Calculated properties

compound; space group; case; functional; remark; theoretical energy band gap [eV]; experiment
WC-type NbN; -; -; HSE06; -; 0.00; NbN (Fm-3m): band gap = 0 eV (a metal, no gap)
Cr₃V; #63; (001) surface, 6.0 Å slab; r2SCAN; -; 0.00; -
PtNi2; -; (001) film, about 11 Å thick; HSE12s; -; 0.00; -
MgSiPAs; #9; (010) surface, 8.3 Å slab; LDA; -; 0.86; -
CdGePAs; #24; -; mTASK; -; 1.31; -
NiTaSi; #166; (10-11) surface, 9.9 Å slab; HSE06; -; 0.00; -
H₄MnO₂Cl₂; #12; -; HSE06; not the ground state; 4.88; -
NaBC; P-6m2; -; HSE06; -; 0.95; -
ZnPt₅Ta₄; #123; (101) surface, 11.1 Å slab; r2SCAN+SOC; -; 0.00; -
Co₃PdSiGe₃; #8; (010) surface, 8.9 Å slab; GAM; -; 0.00; -
MgRuNiGa; F-43m; (110) surface, 8.4 Å film; optB86b-vdW; -; 0.00; -
Bi₃Sr₄Ba₂O₂; #139; -; TM; -; 0.00; -
TiTe2; P63mc; sheet, 1 layer; HSE06+D3(BJ); -; 0.00; bulk TiTe2 (P-3m1): band gap = 0 eV (metallic, no gap)
ZnCdMg₂O₄; #8; -; HSE06; -; 2.77; -
Ni₃W; #194; (0001) surface, 8.4 Å slab; HSE06; -; 0.00; -
AlTa₄Si; #97; -; HSE06; -; 0.00; -
Mo₆WNb₃; #11; (010) surface, 6.7 Å slab; HSE06; -; 0.00; -
A15 Ta₃Si; -; -; HSE06; -; 0.00; band gap = 0 eV (A15, a metal, no gap)
GaAl₃As₃Bi; #160; -; HSE06; -; 0.89; -
SrAu2AgAl2; P-3m1; (10-10) surface, 11.5 Å film; HSE06; -; 0.00; -
double perovskite NbLuSr₂O₆; -; (010) surface, 8.7 Å slab; HSE06; -; 4.47; -
GaKTe₂; #122; -; SCAN; -; 1.73; -
SnPbCa₂O₆; #14; (010) surface, 11.6 Å slab; r2SCAN; -; 1.33; -
ScYSb₂; #164; (11-20) surface, 12.6 Å slab; HSE06; -; 0.00; -